Computed values

Calculations on rutile PbO₂ with GGA-PBE yield a mean atomic volume of 14.9 A^3/atom. As measured, it has a volume of 13.88 Å³/atom (diffraction). Calculations on scheelite CaWO₄ with LAK yield a polycrystalline shear modulus G of 42.2 GPa, an E (polycrystalline average) of 109 GPa, an isotropic Poisson ratio ν of 0.296, a c11 of 159 GPa, a c12 of 67.1 GPa and a c13 of 54.1 GPa. As measured, CaWO4 (I41/a) has a shear modulus of 37.18 GPa (tetragonal, 295 K, Hill average of single-crystal elastic constants), a Young's modulus of 96 GPa, a Poisson's ratio of 0.31 (tetragonal, 293 K, Hill average of measured adiabatic single-crystal elastic constants), a C11 of 143 GPa (single crystal, 293 K), a C12 of 62.6 GPa (tetragonal, single crystal, 298 K) and a C13 of 56.2 GPa (at 300 K).